We ran LDA on Sn2C3 (space group R3m) (remark: doubtful: it includes the strain energy of another functional's geometry) and found that its formation energy is 1.24 eV/atom.
When HfSnO4 (space group P21/c) is calculated with SevenNet-0 (machine-learned potential), the formation energy is -2.61 eV/atom.
We ran PBEsol on manganese sulfate (space group Cmcm) (spins ferromagnetic) and found that its formation energy is -1.50 eV/atom. When MnSO4 (Cmcm) is measured, the formation enthalpy is -1066 kJ/mol (powder, 298.15 K, calorimetry).
When ScInN2 (space group P4/mmm) is calculated with WC, the formation energy is -1.09 eV/atom.
We ran MACE-MPA-0 (machine-learned potential) on Pb2ScBiO6 (space group P4/mmm) and found that its formation energy is -1.71 eV/atom.
We ran PBEsol on Sn3Si2C3 (space group Pm) and found that its formation energy is 0.58 eV/atom.
We ran LDA on NiCoC2O6 (space group R-3) and found that its formation energy is -1.36 eV/atom.
We ran rev-vdW-DF2 on MoWB8 (space group C2/m) (remark: doubtful: it includes the strain energy of another functional's geometry) and found that its formation energy is -0.15 eV/atom.
We ran PBE+U on Gd2Mo3Si4 (space group P21/c) and found that its formation energy is -0.61 eV/atom.
When Sr2TiPbO6 (space group P4/mmm) is calculated with LDA (remark: doubtful: it includes the strain energy of another functional's geometry), the formation energy is -2.69 eV/atom.
When a sheet of AlTaS2Se2 is calculated with PBE, the formation energy is -0.82 eV/atom.
When LaGeSn (space group I-4m2) is calculated with PBEsol (remark: doubtful: it includes the strain energy of another functional's geometry), the formation energy is -0.62 eV/atom.
We ran PW91 on Sn2PbSi (space group P-4m2) and found that its formation energy is 0.22 eV/atom.
When Sn3GeO8 (space group Cm) is calculated with MACE-MPA-0+D3(BJ) (machine-learned potential), the formation energy is -1.73 eV/atom.
We ran BLYP on Ta2Nb2VC5 (space group Imm2) (remark: doubtful: it includes the strain energy of another functional's geometry) and found that its formation energy is -0.63 eV/atom.
When Ge2Ga2S5 (space group P-3m1) is calculated with rev-vdW-DF2, the formation energy is -0.50 eV/atom.
We ran r2SCAN+rVV10 on TaNbO4 (space group Cmmm) (remark: doubtful: it includes the strain energy of another functional's geometry) and found that its formation energy is -2.80 eV/atom.
We ran rSCAN on WN (space group F-43m) and found that its formation energy is 0.14 eV/atom. Experimentally, WN (phase not stated) has a formation enthalpy of -24 kJ/mol.
We ran PBE on WMoO6 (space group Cmm2) (started as Cmm2 (form 1)) and found that its formation energy is -2.07 eV/atom.
When Zr4AlIn (space group P-6m2) is calculated with PBE (remark: doubtful: it includes the strain energy of another functional's geometry), the formation energy is -0.29 eV/atom.
We ran PBE on Sn2GeSi5 (space group Cmm2) and found that its formation energy is 0.13 eV/atom.
We ran MACE-MPA-0 (machine-learned potential) on B2NP (space group Cm) and found that its formation energy is -0.31 eV/atom.
When NiFe (space group R-3m) is calculated with r2SCAN (remark: doubtful: it includes the strain energy of another functional's geometry), the formation energy is 0.00 eV/atom.
When TaW2MoSe8 (space group P-6m2) is calculated with PBE+D3(BJ), the formation energy is -0.64 eV/atom.
We ran PBE on Fe3Mn2Si3 (space group Ibam) and found that its formation energy is -0.36 eV/atom.
When ZnGa2SiO6 (space group P4/mmm) is calculated with r2SCAN, the formation energy is -1.11 eV/atom.
When ZrTiGe2 (space group P-6m2) (started as P3m1) is calculated with r2SCAN, the formation energy is -0.70 eV/atom.
We ran PBEsol on IrPtNiAl3 (space group P4mm) and found that its formation energy is -0.83 eV/atom.
When Nb7NiSi8 (space group Pm) is calculated with PBEsol, the formation energy is -0.57 eV/atom.
When IGZO (space group R3m) is calculated with PBEsol, the formation energy is -1.72 eV/atom.
We ran PBEsol on RbLaHf2S6 (space group P4/mmm) and found that its formation energy is -1.65 eV/atom.
We ran SCAN on Pb4C3Ge (space group Pmm2) (remark: doubtful: it includes the strain energy of another functional's geometry) and found that its formation energy is 1.11 eV/atom.